DFT results

Q: What does DFT-r2SCAN give for monoclinic ordered Mg0.5Cd0.5Te0.75Se0.25 (C2)?
A: The calculated E_gap is 1.97 eV.

Task: estimate the DFT-r2SCAN result for orthorhombic B1 Ni4 Si1 (Pnma).
Answer: calculated E_gap 0.00 eV

Task: estimate the DFT-HSE06 result for benitoite-type BaSi4O9.
Answer: calculated E_gap 6.19 eV

Q: What does DFT-HSE06 give for tetragonal Sr2YTaO6 (strontium yttrium tantalate) (I4/m)?
A: The calculated E_gap is 5.46 eV.
Experimentally, Sr2YTaO6 (P21/c) has an optical gap of 4.7 eV (at room temperature, from the onset of optical absorption).